Calculated properties

We ran r2SCAN+rVV10 on spinel-type Al<sub>2</sub>HgSe<sub>4</sub> and found that its volume per atom is 22.8 Å³ per atom. When Al2HgSe4 (I-4) is measured, the volume is 24.99 Å³/atom (diffraction). When Mg2Hf5O12 (P1) is calculated with DFT-r2SCAN, the volume per atom is 11.4 Å³ per atom.